DFT results

formula & space group & system & method & remark & result & lab value \\
\hline
BrGdO & P4/nmm & - & RPBE+D3(BJ) & - & maximum site-projected spin moment 6.985 Bohr magnetons & - \\
HfN$_{3}$Zr$_{2}$ & P2$_{1}$/m & - & PBE+rVV10L & doubtful: it includes the strain energy of another functional's geometry & E$_{form}$ -1.87 eV per atom & - \\
Ga & Cmce & - & PET-OMAD-S (machine-learned potential) & - & average volume per atom 19.1 A^3/atom & volume = 19.59 Å³/atom (diffraction) \\
α-AlNaO$_{2}$ & R$\bar{3}$m & - & SevenNet-0 (machine-learned potential) & - & lowest optical phonon frequency at Γ (imaginary shown as negative) 199.5 cm^-1 & - \\
PbS$_{2}$Sn & C2/m & - & rev-vdW-DF2 & - & unit cell dimension a 13.79 Å; unit cell dimension b 4.161 Å; unit-cell edge length c 7.213 Å; mass density 6.355 g cm⁻³; mean distance to the closest neighbouring atom 2.919 Å; lattice parameter β (conventional cell) 100.1 ° & PbS2Sn (teallite, Pnma): density = 6.57 g/cm³ (calculated from X-ray cell) \\
KMn4Fe3O12 & Im-3 & - & DFT-r2SCAN & - & maximum site-projected spin moment 4.050 Bohr magnetons & - \\
Co$_{7}$Ge$_{6}$Zr$_{4}$ & Im$\bar{3}$m & - & DFT-PBE & - & total magnetic moment per atom 0.00 μB/atom & - \\
N$_{2}$NbTa & P$\bar{6}$m2 & at 3 GPa & WC & - & electronic DOS g(E$_{F}$) 0.184 states/eV per atom; average Fermi velocity 4.710 10⁵ m/s & - \\
SSeW & - & atomically thin sheet, +0.5% biaxial strain in its plane & DFT-PBE & - & strain-induced change in total energy 0.664 meV/atom; avg. in-plane σ$_{2D}$ (tension > 0) 0.770 N/m & - \\
Al$_{4}$CuRu & P4/mmm & - & DFT-r2SCAN & - & unit cell dimension a 4.273 Å; unit-cell edge length c 5.404 Å; mass density 4.586 g cm⁻³; mean distance to the closest neighbouring atom 2.520 Å; smallest first-neighbour distance of aluminum 2.516 Å; d$_{max}$ from Al to its first coordination shell 3.022 Å & - \\
MoSeTe & - & atomically thin sheet, +1.2% biaxial strain in its plane & DFT-r2SCAN & doubtful & EA 4.56 eV & - \\
Cs$_{4}$F$_{12}$HgNi$_{3}$ & R$\bar{3}$m & - & PET-OMat-S (machine-learned potential) & - & arithmetic mean of the Voigt and Reuss shear moduli 16.23 GPa; modulus of elasticity (Hill average) 43.26 GPa; c$_{11}$ 63.54 GPa; c$_{12}$ 29.88 GPa; c$_{13}$ 30.00 GPa; c$_{33}$ 83.61 GPa & - \\
O$_{6}$Pb$_{2}$RuTi & I4/m & - & DFT-PBE & doubtful: it includes the strain energy of another functional's geometry & E$_{form}$ -1.59 eV per atom & - \\
C$_{5}$Si$_{3}$Ti$_{2}$ & P3m1 & +1% uniaxial strain along [0001], other dimensions held & DFT-PBEsol & - & lowest optical phonon frequency at Γ (imaginary shown as negative) 84.58 cm^-1 & - \\
Al$_{3}$AuCo & P3m1 & +1% uniaxial strain along [0001] & MACE-MPA-0 (machine-learned potential) & - & strain-induced change in total energy 0.981 meV/atom; applied uniaxial stress (σ > 0 for tension) 2.009 GPa & - \\
Cr2AgTe4 & Fd-3m & - & vdW-DF-cx & - & calculated electronic band gap 0.00 eV & - \\